Calculated properties

formula & method & remark & result & measured \\
\hline
Ni & GGA-PBE & - & elastic tensor component C12 158.7 GPa; elastic tensor component C44 129.9 GPa; largest on-site spin moment 0.627 μB; Voigt-Reuss-Hill Poisson ratio ν_VRH 0.295; polycrystalline longitudinal sound velocity 5.997 km s⁻¹; speed of sound (shear waves, polycrystal) 3.236 km s⁻¹ & C12 = 150 GPa (fcc, single crystal), C44 = 124.2 GPa (single crystal, 298 K), ordered moment = 0.6 μB (fcc, for Ni, 0 K, neutron diffraction), Poisson's ratio = 0.306 (293 K), longitudinal speed of sound = 5600 m/s (298 K), transverse speed of sound = 3 km/s (isotropic) \\
bcc Fe & GGA-PBE & - & elastic tensor component C12 156.6 GPa; elastic tensor component C44 103.8 GPa; largest on-site spin moment 2.194 μB; Voigt-Reuss-Hill Poisson ratio ν_VRH 0.312; polycrystalline longitudinal sound velocity 6.239 km s⁻¹; speed of sound (shear waves, polycrystal) 3.264 km s⁻¹ & C12 = 141 GPa (α, bcc, single crystal, 298 K), C44 = 116.4 GPa (bcc, single crystal, 298 K), ordered moment = 2.18 μB (for Fe, net of 3d and 4s parts, neutron diffraction), Poisson's ratio = 0.293 (293 K), longitudinal speed of sound = 5950 m/s (293 K), transverse speed of sound = 3.236 km/s (bcc, polycrystal) \\
fcc Co & GGA-PBE & doubtful & elastic tensor component C12 162.3 GPa & C12 = 160 GPa (298 K) \\